Calculated properties

Calculations on cubic CuSrO₃ (space group No. 221) with r2SCAN meta-GGA yield a modulus of elasticity in shear of 75 GPa and a Young's modulus (Y) of 193 GPa. With r2SCAN meta-GGA, we obtain for tetragonal W₄TiSiB₂ (space group No. 140) a bulk modulus K of 302 GPa. In experiments on CaTe (Fm-3m), the volume is 31.93 Å³/atom (diffraction). Calculations on hexagonal CaTe (space group No. 194) with r2SCAN meta-GGA yield an average volume per atom of 33 Å³/atom. With DFT (PBEsol), we obtain for rhombohedral Mo₄Be₃ZnN₈ (space group No. 160) a net magnetic moment μ of 0.0 μ_B/atom. With r2SCAN+rVV10, we obtain for orthorhombic ZnSb₂ (space group No. 33) (no spin) an enthalpy of formation of 0.0 eV atom⁻¹. With the RPA on formation and cohesion (on r2SCAN's orbitals), we obtain for delafossite YCuO2 (space group R-3m) a formation energy in the random phase approximation of -2.65 eV atom⁻¹ and an E_coh (RPA) of 5.76 eV atom⁻¹. Calculations on rhombohedral Sn₂SrSb₂ (space group No. 166) with HSE06 with spin-orbit coupling yield an Eg (HSE06+SOC) of 0.00 eV and a signed inversion gap at the HSE06 level (positive if normal, negative if inverted) of -0.07 eV. With r2SCAN meta-GGA, we obtain for Sr7Ta4V2O21 (space group R32) a density of 6.80 g/cm³, a formation energy ΔEcp relative to the most competing phases of 31 meV/atom, a cohesive energy per atom of 6.56 eV atom⁻¹ and an electronic DOS g(EF) of 0.07 per eV per atom. Calculations on hexagonal Ag₃BaP (space group No. 194) with r2SCAN meta-GGA yield an average volume per atom of 25 Å³/atom. With r2SCAN meta-GGA, we obtain for La2Fe3Sn5 (space group Pmmm) an enthalpy of formation of -0.4 eV atom⁻¹. Measurements on Pt3Ti (Pm-3m) find a volume of 14.80 Å³/atom (diffraction). Calculations on L12 Pt₃Ti (space group No. 221) with r2SCAN meta-GGA yield an average volume per atom of 15 Å³/atom. Calculations on Ni3Ga2As (space group Pmn21) with r2SCAN meta-GGA yield a density of 8.14 g/cm³, a formation energy ΔEcp relative to the most competing phases of 47 meV/atom, a cohesive energy per atom of 4.08 eV atom⁻¹ and an electronic DOS g(EF) of 0.29 per eV per atom. Calculations on hexagonal Ir₃Fe (space group No. 194) with r2SCAN meta-GGA yield an enthalpy of formation of -0.1 eV atom⁻¹. Calculations on Sb2B3N3Te3 (space group P321) with r2SCAN+rVV10 yield a net magnetic moment μ of 0.0 μ_B/atom. With r2SCAN+rVV10, we obtain for a (112)-oriented surface of tetragonal Cs₂Te (space group No. 122) a surface formation energy of 0.2 J m⁻². Calculations on monoclinic Te₂Se₂O₃ (space group No. 5) with r2SCAN+rVV10 yield an average volume per atom of 20 Å³/atom.